DFT results

Task: estimate the r²SCAN+U result for GaCrVO4Cl (P-1).
Answer: density 4.34 g/cm^3 and formation energy with respect to competing phases 42 meV/atom

Q: What does DFT-r2SCAN give for LiNbIr₆ (Fm3̄m, cubic)?
A: The modulus of elasticity in shear is 157 GPa and the modulus of elasticity is 399 GPa.

Q: What does r²SCAN+DMFT at 600 K with no U on the anions give for CaV₄O₉ (P4/n, tetragonal)?
A: The photon energy at which an insulator's DMFT absorption coefficient reaches 5 μm⁻¹ is 1.7 eV, the solar absorptance αs of the 200 nm insulating film (DMFT) is 38 %, the optical absorption coefficient α at λ = 633 nm (DMFT) is 4.4 per μm, the DMFT reflectance at 633 nm is 14 % and the paramagnetic-phase gap from DMFT optics is 1.4 eV.

Task: estimate the r²SCAN with the coupling to phonons result for Pd₅BH₄ (C2/m, monoclinic).
Answer: γ (r2SCAN) 7.63 mJ/(mol K²)

Task: estimate the r²SCAN+rVV10 result for GaSCl (P3m1, trigonal).
Answer: magnetic moment 0.00 μB/atom

Q: What does DFT-r2SCAN give for ReRu₂IrSi₆ (Pbcn, orthorhombic)?
A: The density is 8.86 g/cm^3, the formation energy with respect to competing phases is 89 meV/atom and the crystal binding energy relative to isolated atoms is 6.03 eV atom⁻¹.

Q: What does r²SCAN+rVV10 give for Na₂MgIn₃Te₆ (R3̄m, rhombohedral)?
A: The density is 5.57 g/cm^3, the formation energy with respect to competing phases is 74 meV/atom, the crystal binding energy relative to isolated atoms is 2.91 eV atom⁻¹ and the density of states at the Fermi energy is 0.34 per eV per atom.

Task: estimate the DFT-r2SCAN result for ZrNb₂C₃ (C2/m, monoclinic).
Answer: density 7.35 g/cm^3, formation energy with respect to competing phases 8 meV/atom, crystal binding energy relative to isolated atoms 7.67 eV atom⁻¹ and density of states at the Fermi energy 0.29 per eV per atom

Task: estimate the r²SCAN+rVV10 result for CsRbMgHg2Te4 (Ima2).
Answer: magnetic moment 0.00 μB/atom

Q: What does r²SCAN+rVV10 give for ScHf₂Ti₃CuTe₂ (Amm2, orthorhombic)?
A: The formation energy per atom is -0.50 eV atom⁻¹.

Q: What does DFT-r2SCAN give for K₂SnSi₃As₆ (C2/c, monoclinic)?
A: The density is 3.77 g/cm^3, the formation energy with respect to competing phases is 34 meV/atom and the crystal binding energy relative to isolated atoms is 3.33 eV atom⁻¹.

Task: estimate the Boltzmann equation in r²SCAN result for LiNdO₂ (P2₁/c, monoclinic).
Answer: fraction of the phonon thermal conductivity carried by interband tunneling at 300 K (r2SCAN BTE) 21.00 %, ratio of largest to smallest principal lattice thermal conductivity at 300 K from the phonon Boltzmann equation at the r²SCAN level 1.40, κ_lat along the lowest-conductivity axis (T = 300 K, BTE, r²SCAN) 2.46 W/(m·K), mean relative phonon linewidth at 300 K (BTE, r2SCAN) 6.80 % and average lattice thermal conductivity at 300 K (r2SCAN) 2.9 W/(m·K)

Task: estimate the DFT-PBEsol result for Ac₂MgCd₃Al₄ (C222, orthorhombic).
Answer: modulus of elasticity in shear 42 GPa and modulus of elasticity 104 GPa

Task: estimate the DFT-r2SCAN result for SrFe₂O₄ (Cmc2₁, orthorhombic).
Answer: density 4.45 g/cm^3, formation energy with respect to competing phases -26 meV/atom and crystal binding energy relative to isolated atoms 5.38 eV atom⁻¹

Q: What does r²SCAN+U give for Sr₄Mn₃O₁₀ (Cmce, orthorhombic)?
A: The modulus of elasticity in shear is 61 GPa and the modulus of elasticity is 156 GPa.

Task: estimate the DFT-r2SCAN result for CsW₃Br₃Cl₄(101̄1) surface (R3, rhombohedral).
Answer: surface energy σ 0.10 J/m2

Task: estimate the DFT-HSE06 result for LiSbO₂ (Pbcn, orthorhombic).
Answer: theoretical minimum direct energy gap 4.41 eV

Q: What does DFT-HSE06 give for CsVF3 (Pm-3m)?
A: The magnetic moment is 0.00 μB/atom.

Task: estimate the DFT-r2SCAN result for La3Cu3Bi2Sb2 (I213) (remark: with spin-orbit coupling).
Answer: formation energy with respect to competing phases 31 meV/atom

Q: What does SCAN give for lanthanum dititanate (La₂Ti₂O₇) (P2₁, monoclinic)?
A: The volume per atom is 12.7 Å3/atom.
In experiments on it, the volume is 12.65 Å³/atom (diffraction).

Q: What does r²SCAN+U give for Cu₃ZrO₄ (C2/m, monoclinic)?
A: The volume per atom is 13.1 Å3/atom.

Task: estimate the DFT-r2SCAN result for Ca₃Al₂As₄ (C2/c, monoclinic).
Answer: κ_lat along the a axis at 300 K from the phonon Boltzmann equation in r2SCAN 2.14 W/(m·K), lattice thermal conductivity along the b axis at 300 K (BTE, r2SCAN) 2.34 W/(m·K), lattice contribution to the c-axis thermal conductivity at 300 K from Boltzmann transport theory at the r2SCAN level 1.84 W/(m·K), Λ50 at 300 K (phonon BTE, r2SCAN) 21.2 nm, direction-averaged phonon thermal conductivity of the isotopically pure crystal at 300 K from the Boltzmann transport equation with r2SCAN 2.11 W/(m·K) and four-phonon scattering fraction for heat-carrying modes at 300 K from the Boltzmann transport equation with r2SCAN 18.6 %

Q: What does r²SCAN+rVV10, for the best-conducting or the mean polarisation give for Na₂SnBi₃ (Pmn2₁, orthorhombic) (remark: above a zero of ε1 at 0.61 eV that is too damped to count)?
A: The first plasmon energy Ep (best-conducting or mean polarisation) is 11.76 eV.

Task: estimate the DFT-HSE06 result for Na₂PrIO₆ (P2₁/c, monoclinic).
Answer: highest principal lattice thermal conductivity at 300 K from the Peierls–Boltzmann equation with the HSE06 hybrid functional 1.28 W/(m·K)